We ran optB88-vdW on Mg₆InSn (P6̄m2) (remark: doubtful: it includes the strain energy of another functional's geometry) and found that its E_f is -0.04 eV/atom.
When Na₂LiRhCl₆ (R3) (+0.8% uniaxial strain along [0001]) is calculated with MACE-MPA-0 (machine-learned potential), the elastic strain energy is 0.133 meV/atom and the stress along the uniaxial loading direction (positive for tension) is 0.209 GPa.
We ran DFT-PBEsol on InTaTe4 (P2/c) and found that its volume is 30.0 Å³/atom.
We ran Stillinger-Weber (force field) on Hg₇SeTe₆ (R3m) and found that its volume is 32.9 Å³/atom.
We ran DFT-r2SCAN on Ga2AlP2Sb (Cm) and found that its average Sb-site bond length (4 nearest neighbors) is 2.617 angstrom.
When CaLaAsS (R3m) is calculated with DFT-PBEsol, the bulk modulus B is 60 GPa.
When TiZnBi (I4/mmm) is calculated with optB88-vdW, the density of electronic states g(E) within roughly 0.2 eV on either side of the Fermi level is 0.659 states/eV per atom.
When CrHfAs2 (P-3m1) (+2% biaxial strain in the (0001) plane, other dimensions held) is calculated with DFT-HSE06, the density of electronic states g(E) within roughly 0.4 eV on either side of the Fermi level is 0.362 states/eV per atom, the largest local spin magnetic moment μ_spin is 3.486 μ_B, the elastic strain energy is 10.55 meV/atom and the average of the two in-plane principal stresses (tension taken as positive) is 4.338 GPa.
When ordered BeCd₀.₅Zn₀.₅Se₂ (P3m1) is calculated with DFT-PBEsol, the m_h* (harmonic average over directions) is 0.398 m_0, the VRH shear modulus G is 28.87 GPa, the modulus of elasticity (Hill average) is 75.40 GPa, the elastic stiffness constant C11 is 99.24 GPa and the elastic stiffness constant C12 is 42.94 GPa.
When SnGe2Si5 (R3m) is calculated with DFT-r2SCAN, the E_f is 0.08 eV/atom.
We ran rVV10 on H₅NCl₂ (Imm2) (at 8 GPa) (remark: without LO-TO splitting) and found that its ω_max(Γ) is 3206 cm^-1.
We ran rVV10 on B19 VPt (Pmma) (+1.5% uniaxial strain along [001]) and found that its volume is 14.7 Å³/atom. In experiments on unstrained VPt (P4/mmm), the volume is 14.08 Å³/atom (diffraction).
When Ru2CuZn (P4mm) is calculated with DFT (LDA), the volume is 12.5 Å³/atom.
When GePb₂Te₃ (P3̄m1) is calculated with PET-OMat-S (machine-learned potential), the lowest optical phonon frequency at Γ (imaginary shown as negative) is -48.08 cm^-1.
We ran DFT-r2SCAN on ZrHfAlC (P3̄m1) (on the lattice of ZrNbAlC) and found that its average distance from each atom to its closest neighbor is 2.418 angstrom and its average Hf-site bond length (3 nearest neighbors) is 2.237 angstrom.
We ran DFT-PBEsol on Zr4Ag4Al3Ga (Imm2) (remark: doubtful: it relaxed to a cell whose proportions differ from the given one's by over 8%) and found that its E_f is -0.35 eV/atom.
When Ta₅V (Cmmm) (+2.25% biaxial strain in the (010) plane) is calculated with SevenNet-l3i5 (machine-learned potential), the elastic strain energy is 7.729 meV/atom and the average of the two in-plane principal stresses (tension taken as positive) is 3.256 GPa.
When Li2In (I4/mmm) is calculated with optB88-vdW, the E_f is -0.28 eV/atom.
When Fr2Au2SeS (Amm2) is calculated with PET-MAD-S 1.6 (machine-learned potential) (remark: doubtful: it relaxed to a cell whose proportions differ from the given one's by over 8%), the ΔE_mix vs. Cmcm FrAuSe and Cmcm FrAuS is 1.232 meV/atom.
When spinel Ge₂SiN₄ (+2% biaxial strain in the (111) plane) is calculated with DFT-r2SCAN, the lowest optical phonon frequency at Γ (imaginary shown as negative) is 140.5 cm^-1, the average lattice thermal conductivity at 300 K is 34.88 W/m-K, the lattice thermal conductivity κ_⊥ (normal to c) at 300 K is 33.51 W/m-K, the lattice thermal conductivity parallel to c (300 K) is 37.60 W/m-K and the lattice thermal conductivity (κ_xx + κ_yy + κ_zz)/3 at 300 K with one isotope per element is 36.74 W/m-K.
We ran DFT-PBEsol on Ca₃PdAl₃Ge₂ (P6̄2m) and found that its lowest optical phonon frequency at Γ (imaginary shown as negative) is 108.5 cm^-1, its basal-plane resistivity due to electron-phonon scattering at 300 K is 28.06 μΩ cm, its phonon-limited electrical resistivity ρ_c at 300 K is 39.78 μΩ cm, its electron-phonon coupling strength λ is 0.292 and its electronic MFP λ_e (T = 300 K) is 9.595 nm.
When Hg₂Ga₂O₅ (R3m) is calculated with SCAN (remark: doubtful: it includes the strain energy of another functional's geometry), the E_f is -1.11 eV/atom.
When ordered In₀.₅Ga₀.₅O (P3m1) is calculated with HSE06+D3(BJ), the calculated E_g^dir is 1.303 eV.
We ran DFT-r2SCAN on TiNb₂CN₂ (I4mm) and found that its bulk resistivity × MFP, c direction is 32.48 10⁻¹⁶ Ω m².